First-principles data

Calculations on LaCuO3 in P21/c with r²SCAN yield a V/N of 15 Å³/atom. As measured, LaCuO3 (P4/mmm) has a volume of 11.59 Å³/atom (diffraction).

With r²SCAN, we obtain for Zn_Al (next to 2 P and 2 Sb) in Ga6Al2P7Sb in P1 (on 1 of 4 sublattice sites) a cell length a of 3.865 Å, a b-axis length of 8.801 Å, a unit-cell parameter c of 10.39 Å, an average distance from the dopant site to its 4 nearest neighbors of 2.460 Å and a volume change per atom of -0.620 %.